* CuSi2P3 (Imm2), -3% (100) biaxial strain: DFT-r2SCAN maximum distance from Cu to its first-shell neighbors 2.224 Å, out-of-plane strain ε⊥ for the (100) orientation 2.142 %
* Au2ZnGeS3Te (Cm): WC near-Fermi-level density of states (DOS, window half-width ≈ 0.2 eV) 0.104 states/eV per atom
* NbTaHf2C4 (P2/m): OFR2 near-Fermi-level density of states (DOS, window half-width ≈ 0.2 eV) 0.305 states/eV per atom
* BiTl2CsF6 (R3): DFT-PBEsol C33 14.68 GPa, C44 6.64 GPa, Poisson's ratio from the Hill-averaged bulk and shear moduli 0.375, longitudinal wave velocity of the polycrystalline aggregate 2.008 km s⁻¹, vt (polycrystal) 0.898 km s⁻¹, θD^el 107.0 K
* Al2Ni3PdTi2 (P-4m2): r2SCAN-L volume 13.3 Å^3/atom
* Al2SSe2 (Cc): DFT-PBEsol (remark: without LO-TO splitting) maximum zone-center phonon frequency (no LO-TO splitting) 482 cm-1
* MgZn3Se4 (Pm): r2SCAN+D3(BJ)-ATM (remark: without LO-TO splitting) maximum zone-center phonon frequency (no LO-TO splitting) 309 cm-1
* RbAsF4 (C2): DFT-r2SCAN volume 18.6 Å^3/atom
* IrKS2 (P63/mmc): DFT-PBEsol wavenumber of the lowest-lying optical phonon at the Brillouin zone centre (negative if imaginary) 39.40 cm-1, direction-averaged optical dielectric constant 9.099, polarization-averaged long-wavelength refractive index 3.017
* InSe (C2/m): SevenNet-0+D3(BJ) (machine-learned potential) maximum zone-centre vibrational frequency of the computational cell 236.4 cm-1
* Zn2MgSe3 (Cm): DFT-r2SCAN calculated electronic band gap 2.20 eV
* V3Mo2 (R-3m), -1.5% uniaxial strain along [0001]: TM calculated electronic band gap 0.00 eV
* Pb2Cs2BrCl5 (Cm): DFT-r2SCAN (remark: without LO-TO splitting) maximum zone-center phonon frequency (no LO-TO splitting) 224 cm-1
* Ga2ScZr6O3 (C2/m): r2SCAN+D3(BJ)-ATM volume 16.5 Å^3/atom
* 3R-CuYO2, +1% axial strain in the [11-20] direction: PET-MAD-S 1.6+D3(BJ) (machine-learned potential) volume 15.2 Å^3/atom
* V2Ga (I4/mmm), on the lattice of V2Al: DFT-PBEsol calculated electronic band gap 0.00 eV
* AgSb2F12 (P-1): r2SCAN+D3(BJ) formation energy from the elements -2.21 eV per atom
* IrYH6 (R-3m): DFT-r2SCAN hole effective mass (harmonic mean over directions) 0.312 m_e
* Sr2TaNO3 (Cmcm): DFT-PBEsol (remark: doubtful) electron band mass 0.27 m_e
* GaMnGe (P4/nmm), [110]–[001] shear strain: +1.5%: DFT-PBEsol (remark: without LO-TO splitting) maximum zone-center phonon frequency (no LO-TO splitting) 278 cm-1
* ZrMo2Se8 (C2/m): HSE12 calculated electronic band gap 0.00 eV
* SnS2 (Pbca): PET-MAD-S 1.6 (machine-learned potential) wavenumber of the lowest-lying optical phonon at the Brillouin zone centre (negative if imaginary) 50.39 cm-1
* Al2Sc5N7 (R-3m), +1% (0001) biaxial strain: DFT-PBEsol (remark: without LO-TO splitting) maximum zone-center phonon frequency (no LO-TO splitting) 700 cm-1
* Sn2In7 (P-31m), ε_biax = +1.6% in the (11-20) plane, all other strains zero: PET-OMat-S (machine-learned potential) E(ε) − E(0) 3.354 meV per atom, avg. in-plane stress (+ = tension) 1.149 GPa
* Al3In2N4As (R3m): DFT-HSE06 near-Fermi-level density of states (DOS, window half-width ≈ 0.2 eV) 0.085 states/eV per atom
* YLi3As2 (P-3m1): DFT-r2SCAN formation energy from the elements -1.19 eV per atom
* InCuNiNb (F-43m): DFT-r2SCAN near-Fermi-level density of states (DOS, window half-width ≈ 0.2 eV) 0.522 states/eV per atom, avg. Fermi velocity vF 3.895 10⁵ m/s
* 2H-AlN: PET-OMAD-S (machine-learned potential) (remark: without LO-TO splitting) maximum zone-center phonon frequency (no LO-TO splitting) 712 cm-1; vs experimental value: AlN (F-43m): highest zone-centre phonon 646 cm⁻¹ (film, infrared spectroscopic ellipsometry)
* Pt3Ge2 (P-3m1): DFT-r2SCAN formation energy from the elements -0.33 eV per atom
* SnIn2Si3O11 (P1): r2SCAN+rVV10 volume 13.9 Å^3/atom
* NiCuAs (P4/nmm), on the lattice of NiZnAs: DFT-HSE06 near-Fermi-level density of states (DOS, window half-width ≈ 0.2 eV) 0.514 states/eV per atom
* AgSc5S8 (F-43m): B1WC calculated lowest direct bandgap 2.417 eV